DFT results

PtAs [P63/mmc]
functional: PBEsol
density of states within about 0.4 eV of the Fermi energy: 0.496 states/eV per atom
highest Γ-point phonon frequency of the simulation cell: 225.8 cm-1

H2S [P42nm]
functional: r2SCAN+D3(BJ)
remark: doubtful
cell parameter a: 4.600 angstrom
cell length c: 4.039 angstrom

rhombohedral Al$_{4}$C$_{3}$, +4.5% biaxial strain in the (0001) plane
functional: revPBE
remark: without LO-TO splitting
ω$_{max}$(Γ): 854 cm-1
observed: Al4C3 (R-3m): highest zone-centre phonon = 864 cm⁻¹ (the highest of six Raman-active modes, at room temperature, by Raman spectroscopy, on a powder)

tetragonal CrFe$_{4}$B$_{2}$Si [#140], at 2.5 GPa
functional: PBE
density of states within about 0.4 eV of the Fermi energy: 0.922 states/eV per atom
degree of spin polarisation around E$_{F}$: -16.61 %
max. atomic spin moment m$_{s}$: 1.339 μB